Compound, Symmetry, Case, Method, Aqueous decomposition free energy ΔG_pbx at 0 V and pH 7 [eV per atom], Atomic fraction lost to dissolution or gas evolution at pH 7 and 0 V (excluding O and H) [%], "PBR based on oxygen-containing solid products (pH 7, 0 V)"
SrHf8C2N8, P2/m, pH: 7, "a Pourbaix diagram (r2SCAN, with tabulated energies of ions and oxides)", 1.78, 58, 1.1
MnP-type NiSi, -, pH: 7, "a Pourbaix diagram (r2SCAN, with tabulated energies of ions and oxides)", 1.56, 50, 0.0